[rVV10] Zr2TeSe (Imma): density of states within about 0.4 eV of the Fermi level = 0.655 states/eV per atom, highest zone-centre vibration of the computed cell = 207.8 cm⁻¹, energy of mixing from ZrTe and ZrSe in the P4/nmm structure = 18.30 meV/atom
[GGA-PBEsol] TaVMo2 (C2/m): Poisson's ratio (Hill average) = 0.340, longitudinal speed of sound in a polycrystal = 5.556 km/s, transverse speed of sound in a polycrystal = 2.735 km/s, elastic Debye temperature = 368.5 K
[PET-OMAD-S (machine-learned potential)] Ag2GeSe2Te (Imm2): shear modulus (Hill average) = 11.77 GPa, Young's modulus (Hill average) = 32.76 GPa, Poisson's ratio (Hill average) = 0.391, longitudinal speed of sound in a polycrystal = 3.336 km/s, transverse speed of sound in a polycrystal = 1.409 km/s, elastic Debye temperature = 158.5 K
[vdW-DF3-opt1] In3Ga2Al2P7 (I-4m2), on the lattice of In3Ga2Al2As7: calculated band gap = 0.5 eV
[HLE16] YCuSnSe2S (Cc): calculated band gap = 2.0 eV
[optB88-vdW] Zr2TiTe2 (Cmcm): density of states within about 0.4 eV of the Fermi level = 0.785 states/eV per atom
[HSE12] Hg5SSeTe3 (R3m), +1% uniaxial strain along [0001]: calculated band gap = 0.0 eV
[MACE-MPA-0+D3(BJ) (machine-learned potential)] A-type Y2O3 (P-3m1): volume = 14 Å³/atom; vs expt.: Y2O3 (Ia-3): volume 14.87 Å³/atom (diffraction)
[HSE06 hybrid DFT] Al4PAs2Sb (R3m), +3% uniaxial strain along [0001], other dimensions held: calculated smallest direct gap = 1.202 eV
[GGA-PBEsol] SrNiF6 (R-3m) (remark: without LO-TO splitting): top optical phonon = 620 cm-1
[r2SCAN meta-GGA] Ta2Nb3VN6 (P-6m2): phonon-limited resistivity at 300 K = 29 μΩ cm
[GGA-PBEsol] wurtzite-stannite MgCu2SiSe4 (remark: doubtful): static permittivity = 10
[GGA-PBEsol] BaSrC2O6 (Pm): calculated band gap = 4.5 eV
[OFR2] Hg3ZnSe2Te2 (Amm2): energy of formation = -0.3 eV/atom
[r2SCAN+rVV10] GeSe (R-3m), +3.6% shear strain between [1-100] and [11-20]: energy relative to the unstrained cell = 4.231 meV/atom, shear stress = 1.587 GPa
[DFT-LDA] Zn4SSeTe2 (P3m1): volume = 23 Å³/atom
[r2SCAN+D3(BJ)-ATM] CuNbO3 (C2/m), +3% biaxial strain in the (100) plane (remark: doubtful): static permittivity = 18
[r2SCAN meta-GGA] YCoRuP2 (F222): density of states within about 0.4 eV of the Fermi level = 0.471 states/eV per atom, highest zone-centre vibration of the computed cell = 439.1 cm⁻¹, energy of mixing from YCo2P2 and YRu2P2 in the I4/mmm structure = 60.57 meV/atom
[r2SCAN meta-GGA] Zn3HgS2Se2 (R3m) (remark: without LO-TO splitting): top optical phonon = 324 cm-1
[PBEsol+SOC] Ti3Ge (Pm-3n): density of states within about 0.2 eV of the Fermi level = 1.533 states/eV per atom
[rev-vdW-DF2] TiCo2Al2 (I4/mmm): density of states within about 0.4 eV of the Fermi level = 1.028 states/eV per atom, spin polarisation near the Fermi level = -32.44 %, largest spin moment on one atom = 1.299 μB
[SG4] alpha-VIr (Cmmm), -2.4% uniaxial strain along [010] (remark: without LO-TO splitting): top optical phonon = 328 cm-1
[HSE06 hybrid DFT] WGe5C6 (C222), at 6 GPa: volume = 12 Å³/atom
[PET-OMAD-S (machine-learned potential)] TiTaNbRh (F-43m): longitudinal speed of sound in a polycrystal = 4.973 km/s, transverse speed of sound in a polycrystal = 2.499 km/s, elastic Debye temperature = 332.2 K
[r2SCAN+D3(BJ)] Te2Se (P6_3mc), +2% uniaxial strain along [1-100]: lowest optical phonon at the zone centre (negative if imaginary) = 19.83 cm⁻¹
[r2SCAN meta-GGA] Zn5S3Te2 (C2), +1.5% uniaxial strain along [010]: lowest optical phonon at the zone centre (negative if imaginary) = 76.02 cm⁻¹
[GGA-PBEsol] AuGa2AlSb4 (C2/m): volume = 24 Å³/atom
[PBEsol+DMFT] anti-rutile Ti2N: largest lasting moment of a d shell in the paramagnet = 0.091 μB, largest instantaneous moment of a d shell = 1.562 μB, mass enhancement of the quasiparticles = 1.181
[r2SCAN+D3(BJ)] GeSn2S3Se3 (R3): energy of formation = -0.4 eV/atom
[GGA-PBEsol] V2PdAsS4 (P-3m1): bulk modulus = 111 GPa
[SevenNet-l3i5 (machine-learned potential)] PtPd6Ag (Fm-3m): lowest optical phonon at the zone centre (negative if imaginary) = 74.41 cm⁻¹
[HLE16] Ag2CdSiSe2Te2 (C2): mean electron mass = 0.18 m_e